Calculated properties

We ran LDA on GeSb4Se7 (space group P-3m1) (remark: doubtful: the k-points may have missed a band edge, or a crossing of bands) and found that its theoretical lowest direct band-gap energy E_dir is 0.355 eV.

When Na2POF5 (space group Imm2) is calculated with PBEsol+D3(BJ), the theoretical lowest direct band-gap energy E_dir is 4.711 eV.

When Ag2CdGeSe2Te2 (space group C2) (+1% uniaxial strain along [010]) is calculated with HSE06, the theoretical lowest direct band-gap energy E_dir is 0.721 eV.

We ran rSCAN on Si2S3O (space group C2) and found that its theoretical lowest direct band-gap energy E_dir is 3.805 eV.

When molybdenum dinitride (space group P-6m2) (+2.25% equibiaxial strain in (0001), other strain components zero) is calculated with TASK, the theoretical lowest direct band-gap energy E_dir is 1.047 eV.

We ran HSE06 on ordered Mg0.2Zn0.8Se0.4Te0.6 (space group R3m) and found that its theoretical lowest direct band-gap energy E_dir is 1.681 eV.

We ran HSE06 on CsLiGeF6 (space group P312) (-1.5% (0001) biaxial strain) and found that its theoretical lowest direct band-gap energy E_dir is 8.575 eV, its ΔE vs. the undeformed cell is 1.273 meV atom⁻¹ and its mean biaxial stress (tension positive) is -0.812 GPa.

When Rb2Sc2F4Br3Cl (space group I4mm) is calculated with GLLB-SC, the theoretical lowest direct band-gap energy E_dir is 6.526 eV.

We ran HSE06 on NaAlSe2 (space group P-3m1) and found that its theoretical lowest direct band-gap energy E_dir is 3.241 eV and its hole effective mass (harmonic mean over directions) is 0.506 m_0.

When Cd3Zn3S2Te4 (space group P3m1) is calculated with HSE06, the theoretical lowest direct band-gap energy E_dir is 0.913 eV.

When LuTlS2 (space group R-3m) (on the lattice of LuTlSe2) is calculated with optB88-vdW, the theoretical lowest direct band-gap energy E_dir is 2.231 eV.

We ran rSCAN on silver hexafluorotantalate (space group P4_2/mcm) and found that its theoretical lowest direct band-gap energy E_dir is 3.918 eV.

When Ga5PAsSb3 (space group Imm2) (on the lattice of Al5PAsSb3) is calculated with HSE06, the theoretical lowest direct band-gap energy E_dir is 0.816 eV.

We ran HSE06 on ordered Cd0.25Zn0.25Hg0.5S0.25Te0.75 (space group Amm2) and found that its theoretical lowest direct band-gap energy E_dir is 0.668 eV.

When Cu2InAlO4 (space group C2/m) is calculated with mBJ, the theoretical lowest direct band-gap energy E_dir is 1.422 eV.

We ran WC on cassiterite (tin dioxide) (+1.2% (110) biaxial strain) and found that its theoretical lowest direct band-gap energy E_dir is 0.756 eV. In the lab, unstrained SnO2 (P42/mnm) shows a band gap of 3.6 eV (bulk).

We ran r2SCANh on SrZnOTe (space group P6_3mc) (+0.75% (10-10) biaxial strain) and found that its theoretical lowest direct band-gap energy E_dir is 2.928 eV.

When ordered In0.75Al0.25As0.5Sb0.5 (space group Cmm2) (uniaxial strain ∥ [010]: -1%) is calculated with HSE06, the theoretical lowest direct band-gap energy E_dir is 0.579 eV, the ΔE vs. the undeformed cell is 0.744 meV atom⁻¹ and the uniaxial stress (tension positive) is -0.792 GPa.

We ran PBEsol on Sr3Ga3Ge2SbO14 (space group P321) and found that its theoretical lowest direct band-gap energy E_dir is 3.266 eV.

When BiTeSe (space group C2/m) is calculated with HSE06, the theoretical lowest direct band-gap energy E_dir is 0.728 eV.

When silver tungsten sulfide (space group I-42m) (uniaxial strain ∥ [100]: +1%) is calculated with rVV10, the theoretical lowest direct band-gap energy E_dir is 1.657 eV.

We ran WC on double perovskite Ba2ScNbO6 (space group Fm-3m) (at 16 GPa) and found that its theoretical lowest direct band-gap energy E_dir is 2.877 eV.

When SrCa2S3 (space group P-3m1) is calculated with PBEsol+D3(BJ), the theoretical lowest direct band-gap energy E_dir is 2.974 eV.

We ran r2SCAN+D4 on MgZnO2 (space group Pmn21) (+1.6% biaxial strain in the (001) plane) and found that its theoretical lowest direct band-gap energy E_dir is 2.347 eV. When MgZnO2 (alloy, P63mc) is measured, the band gap is 4.5 eV (film).

When CdZn4O5 (space group C2/m) (on the lattice of MgZn4O5) is calculated with r2SCAN, the theoretical lowest direct band-gap energy E_dir is 1.768 eV.

We ran M05-2X on CaAgAs (space group F-43m) (fixed CaAgSb cell) and found that its theoretical lowest direct band-gap energy E_dir is 2.124 eV.

When Ga3AlP3Sb (space group Amm2) is calculated with WC, the theoretical lowest direct band-gap energy E_dir is 0.440 eV.

We ran CAM-B3LYP on Be2F3I (space group Cm) and found that its theoretical lowest direct band-gap energy E_dir is 8.822 eV.

We ran DD-r2SCANH on zinc oxide (-2.25% (10-10) biaxial strain) and found that its theoretical lowest direct band-gap energy E_dir is 3.365 eV. Experiment gives unstrained ZnO (P63mc) a band gap of 3.2 eV (300 K).

When K3InBr4 (space group I4/mmm) is calculated with GW (G0W0 from PBEsol), the theoretical lowest direct band-gap energy E_dir is 3.812 eV.

When CuAl2AsTe2 (space group I-4m2) is calculated with GW (G0W0 from r2SCAN), the theoretical lowest direct band-gap energy E_dir is 1.560 eV.

We ran PBEsol on RbHgInF6 (space group P312) and found that its theoretical lowest direct band-gap energy E_dir is 3.021 eV.